DFT results

As measured, W0.5Mo0.5S2 (alloy, P63/mmc) has a band gap of 1.4 eV (photoluminescence at ambient conditions). We ran PBE+D3(BJ) on ordered W0.5Mo0.5S2 in P-6m2, no. 187 and found that its calculated energy gap is 0.82 eV. When unstrained GaSb (zinc blende, F-43m) is measured, the highest zone-centre phonon is 225.6 cm⁻¹ (Raman scattering). When zinc-blende GaSb in F-43m (+1.5% uniaxial strain along [111]) is calculated with PET-OMAD-S (machine-learned potential) (remark: without LO-TO splitting), the maximum zone-center phonon frequency (no LO-TO splitting) is 213 cm⁻¹. We ran DFT (PBE) on ordered InSb0.25P0.75 in P-43m, no. 215 and found that its empirically predicted hardness HV is 3.993 GPa, its longitudinal wave speed cL in a polycrystal is 4.227 km/s, its polycrystalline transverse sound velocity is 2.333 km/s and its Debye temperature from elastic constants is 252.5 K. Measurements on unstrained CrSi2 (C40, P6222) find a hole mass of 5 m_e (density-of-states, approximate). When C40 CrSi2 (under uniaxial strain of -2.4% in the [0001] direction) is calculated with rSCAN, the direction-averaged hole mass mh (harmonic mean) is 1.148 m0, the strain energy Es is 8.936 meV per atom and the σ (uniaxial, tension positive) is -10.23 GPa. Experimentally, CrSBr (Pmmn) has a saturation moment per atom of 0.9167 μB (orthorhombic layered van der Waals, single crystal, in a saturating field, magnetization). We ran rev-vdW-DF2 on CrSBr in Pmmn, no. 59 and found that its net spin moment is 1.00 μB/atom. When ZrMoC2 in P4/mmm is calculated with DFT (PBEsol), the calculated energy gap is 0.00 eV. We ran PET-OMAD-S+D3(BJ) (machine-learned potential) on ordered InSe0.75S0.25 in P3m1, no. 156 and found that its bulk modulus K is 36 GPa. We ran DFT (PBEsol) on TiMo2 in Fmmm (+0.5% biaxial strain in the (010) plane) and found that its V/N is 15.5 Å^3/atom. When ordered Ta0.25Nb0.75N in C2, no. 5 (sheared by +2.25% between the [100] and [001] axes) is calculated with DFT (r2SCAN), the calculated minimum direct energy gap is 0.708 eV. When VOF3 in P4_1, no. 76 is calculated with LDA+U, the calculated minimum direct energy gap is 3.462 eV. When Ni4InBi in P-6m2 is calculated with DFT (r2SCAN), the V/N is 14.3 Å^3/atom. When BaSrRu2O6 in Imm2, no. 44 (+1% equibiaxial strain in (001)) is calculated with DFT (PBE), the V/N is 13.1 Å^3/atom. When Ba2AgAuBi2 in P-6m2, no. 187 (uniaxial [0001] strain of -3%, laterally clamped) is calculated with DFT (LDA), the mean distance to the closest neighbouring atom is 3.050 angstrom, the minimum first-shell coordination distance d_min of Ag is 2.802 angstrom and the longest Ag bond length in the first coordination shell is 2.802 angstrom. We ran MACE-MPA-0 (machine-learned potential) on Mg2LaTaO6 in R-3, no. 148 (+1% equibiaxial strain in (0001)) and found that its V/N is 13.4 Å^3/atom. We ran DFT (r2SCAN) on MgSnZn2O4 in P3m1 (remark: doubtful: it includes the strain energy of another functional's geometry) and found that its ΔHf is -1.75 eV per atom. When Mo0.5W0.5Se2 (monolayer, P63/mmc) is measured, the optical gap is 1.57 eV (monolayer, 300 K, photoluminescence). When WMoSe4 in P-6m2 (+1.2% biaxial strain in the (0001) plane) is calculated with WC, the calculated energy gap is 0.74 eV. When TeMoO6 in P4/mbm is calculated with HSE06@PBE, the calculated minimum direct energy gap is 1.946 eV. When CoAuSi4 in R-3m (+1.6% biaxial strain in the (10-10) plane, other dimensions held) is calculated with vdW-DF, the density of states N(E) averaged over approximately EF ± 0.2 eV is 0.360 states/eV per atom. We ran DFT (r2SCAN) on Ru5Pt in Pmmn, no. 59 (+0.75% equibiaxial strain in (001)) and found that its unit-cell parameter a is 2.745 angstrom, its b-axis lattice constant is 13.03 angstrom, its unit-cell edge length c is 4.688 angstrom, its theoretical density is 13.88 g/cm^3, its mean distance to the closest neighbouring atom is 2.641 angstrom and its minimum first-shell coordination distance d_min of Ru is 2.601 angstrom. When In2AlN3 in P-3m1, no. 164 (at 8 GPa) is calculated with MACE-MPA-0 (machine-learned potential), the V/N is 11.0 Å^3/atom. When ordered Sn0.375Si0.625 in P3m1, no. 156 is calculated with PET-OMAD-S (machine-learned potential), the lowest optical phonon frequency at Γ (imaginary shown as negative) is 41.43 cm⁻¹. We ran DFT (PBE) on Zr4GeO10 in R-3m, no. 166 (remark: doubtful: it includes the strain energy of another functional's geometry) and found that its ΔHf is -2.84 eV per atom. When SrCaSn2O6 in Imm2, no. 44 is calculated with DFT (r2SCAN), the theoretical density is 5.902 g/cm^3, the mean distance to the closest neighbouring atom is 2.128 angstrom, the unit-cell parameter a is 5.696 angstrom, the b-axis lattice constant is 7.990 angstrom, the unit-cell edge length c is 5.701 angstrom and the average distance from the Sn site to its 6 nearest neighbors is 2.061 angstrom. Experiment gives unstrained TiO2 (anatase, I41/amd) a smallest direct gap of 3.5 eV. We ran HSE06+SOC on TiO2 in Fm-3m, no. 225 (lattice fixed to that of HfO2) and found that its calculated minimum direct energy gap is 2.971 eV. When VAg3 in Pm-3m, no. 221 is calculated with DFT (LDA), the density of states N(E) averaged over approximately EF ± 0.2 eV is 0.729 states/eV per atom, the Fermi velocity averaged over the Fermi surface is 3.304 10⁵ m/s, the spin polarisation near the Fermi level is 23.26 % and the largest single-site spin moment (m_max) is 2.388 Bohr magnetons. When delafossite CuInO2 (-3% (0001) biaxial strain, out-of-plane dimension fixed) is calculated with DFT (PBEsol), the strain energy Es is 21.98 meV per atom and the mean in-plane normal stress in the tension-positive convention is -8.739 GPa. When LiAgF2 in R-3m, no. 166 is calculated with DFT (PBEsol), the V/N is 11.7 Å^3/atom. We ran DFT (PBE) on Mo6Fe4Ni2C in Fd-3m and found that its net spin moment is 0.46 μB/atom. We ran DFT (PBEsol) on Ni3Cu3Sn2 in Pmm2, no. 25 (+1% equibiaxial strain in (001)) and found that its density of states N(E) averaged over approximately EF ± 0.2 eV is 0.548 states/eV per atom, its strain energy Es is 1.663 meV per atom and its mean in-plane normal stress in the tension-positive convention is 2.013 GPa. Measurements on HgS (P3221) find a volume of 23.55 Å³/atom (diffraction). We ran PBE+D4 on cinnabar (HgS) and found that its V/N is 23.8 Å^3/atom. We ran DFT (PBE) on V13MnCo12 in R-3m, no. 166 and found that its net spin moment is 0.00 μB/atom. When MgGeNP in P3m1, no. 156 is calculated with DFT (PBEsol), the electron effective mass m* is 0.32 m0.